When Mn3IrN [P-4m2] is calculated with GGA-PBE, the formation energy is -0.28 eV/atom. When Li3Cr3V2S8 [P-3m1] (transition: Curie) is calculated with r²SCAN fit to orders, Monte Carlo, the Curie temperature by the fit to orders is 244 K. Measurements on CrF3 (rhombohedral, R-3c) find a density of 3.8 g/cm³. We ran r²SCAN+U on CrF3 [No. 204] and found that its density is 3.64 g/cm³ and its energy above competing phases is 11 meV/atom. Measurements on CoSb (P63/mmc) find a volume of 17.03 Å³/atom (diffraction). We ran r²SCAN on NiAs-type CoSb and found that its volume is 16.5 Å³/atom. When WB6 [P63/mmc] is calculated with GGA-PBE, the density is 7.59 g/cm³, the energy above competing phases is 113 meV/atom, the cohesive energy is 6.62 eV/atom and the states at Fermi level is 0.07 per eV per atom. When RbCoS2 [No. 166] is calculated with r²SCAN, the formation energy is -0.74 eV/atom. We ran r²SCAN on antiperovskite Mn3ZnN [No. 221] and found that its density is 6.62 g/cm³, its energy above competing phases is -34 meV/atom, its cohesive energy is 3.56 eV/atom and its states at Fermi level is 0.37 per eV per atom. When TiNi2Cu [No. 139] is calculated with r²SCAN, the density is 8.07 g/cm³, the energy above competing phases is 9 meV/atom, the cohesive energy is 4.81 eV/atom and the states at Fermi level is 0.43 per eV per atom. We ran r²SCAN+rVV10 on Ba2ThP2S [No. 164] and found that its shear modulus is 36 GPa and its Young's modulus is 91 GPa. When CrP2O7 [No. 5] is calculated with r²SCAN+rVV10, the lead of parallel spins over the best other order is 11 meV per magnetic atom. We ran r²SCAN+rVV10 on PdClF [Pc] and found that its volume is 17.1 Å³/atom. When SrPdZrSe3 [Cmcm] is calculated with optB86b-vdW, the net magnetic moment is 0.00 μB/atom. When V4Rh7Ga4 [No. 215] is calculated with r²SCAN, the density is 9.35 g/cm³, the energy above competing phases is 89 meV/atom, the cohesive energy is 5.06 eV/atom and the states at Fermi level is 1.00 per eV per atom. When RbHfNF2 [No. 139] is calculated with GGA-PBE, the density is 6.41 g/cm³, the energy above competing phases is 224 meV/atom and the cohesive energy is 5.36 eV/atom. We ran r²SCAN+rVV10 on Ag2S4O13 [C2] and found that its density is 3.56 g/cm³, its energy above competing phases is 33 meV/atom and its cohesive energy is 4.04 eV/atom. When LuMn4Si2H2 [No. 136] is calculated with r²SCAN, the largest atomic moment is 2.40 μB, the magnetisation is 0.00 T, the size of the spin polarisation at Fermi level is 0.0 % and the lead of parallel spins over the best other order is -113 meV per magnetic atom.